As measured, CuO (C2/c) has a volume of 10.13 Å³/atom (diffraction). At the LDA level, CuO (P4_2/mmc, No. 131) shows a volume per atom of 10.5 Å³ per atom.
According to optB88-vdW, PdHgPb4 (I422, No. 97) has a D(E) averaged from about 0.2 eV below to about 0.2 eV above EF of 0.412 states/eV per atom.
According to PBE, a nanosheet of HfTiS4 (+2% in-plane biaxial strain) has an average nearest-neighbor distance ⟨dNN⟩ of 2.485 Å, a thickness excluding van der Waals radii of 2.841 Å, a shortest Hf–X distance (X in the first shell) of 2.552 Å and a longest center-to-vertex distance in the Hf coordination polyhedron of 2.557 Å.
According to PBEsol, SnGeSi (P3m1, No. 156) has a volume per atom of 25.4 Å³ per atom.
At the PBEsol level, Cd2Bi (Fd-3m, No. 227) shows a D(E) averaged from about 0.2 eV below to about 0.2 eV above EF of 0.472 states/eV per atom.
According to PET-OMAD-S (machine-learned potential), Sr3HfTiO7 (I4mm) (-1% biaxial strain in the (110) plane) has a volume per atom of 13.5 Å³ per atom.
According to PBEsol, CrNbC2 (P-6m2, No. 187) has a formation energy per atom of -0.07 eV atom⁻¹.
At the LDA level, Ti3W3Al2C4 (P-3m1, No. 164) (remark: doubtful: it includes the strain energy of another functional's geometry) shows a formation energy per atom of -0.53 eV atom⁻¹.
At the PBE level, BaAg2Se2 (I4/mmm) (+2% biaxial strain in the (001) plane, other dimensions held) shows a calculated smallest direct gap of 0.429 eV.
At the PBEsol level, D022 TiAl3 (I4/mmm) (at 4.5 GPa) shows a volume per atom of 15.0 Å³ per atom.
At the MACE-MPA-0 (machine-learned potential) level, NiCuAl2 (P4/mmm, No. 123) (biaxially strained by +3.6% in the (001) plane) (remark: without LO-TO splitting) shows a highest optical phonon frequency at Γ of 349 cm^-1.
According to PET-OMat-S (machine-learned potential), YRe2SiC (Cmcm, No. 63) (biaxially strained by -1% in the (001) plane) has a volume per atom of 15.5 Å³ per atom.
In experiments on unstrained SiC (cubic, F-43m), the smallest direct gap is 6.0 eV (300 K). At the PBE0@PBE level, 4H-SiC (P6_3mc, No. 186) (biaxially strained by -0.5% in the (10-10) plane) shows a calculated smallest direct gap of 5.035 eV.
According to PET-OMat-S (machine-learned potential), HfTi2V2N5 (R-3m) has a formation energy per atom of -1.46 eV atom⁻¹.
At the MACE-MPA-0 (machine-learned potential) level, Pd2Pt3Ni3 (Pmmm, No. 47) (remark: without LO-TO splitting) shows a highest optical phonon frequency at Γ of 225 cm^-1.
At the PBEsol level, CsKNb2O6 (P4/mmm, No. 123) shows a Voigt–Reuss–Hill shear modulus of 117.7 GPa, a Hill-averaged Young's modulus of 291.2 GPa, a single-crystal elastic constant C11 of 339.8 GPa, a single-crystal elastic constant C12 of 129.8 GPa and a single-crystal elastic constant C13 of 85.91 GPa.